Calculated properties

## GaInSb2 (#156)
r²SCANh results
calculated band gap: 0.18 eV
observed: Ga0.5In0.5Sb (alloy, F-43m): band gap 0.43 eV

## BVO4 (I-4), at 6 GPa
MS2 results
calculated band gap: 3.14 eV

## ScGe2GaTe5 (P3m1), +2% biaxial strain in the (0001) plane, other dimensions held
rVV10 results
calculated band gap: 0.00 eV

## Ga3InO6 (#146), fixed InAl3O6 cell
LDA results
calculated band gap: 2.92 eV
observed: In0.5Ga1.5O3 (alloy, monoclinic beta-Ga2O3 type (dominant), C2/m): band gap 4.55 eV (film)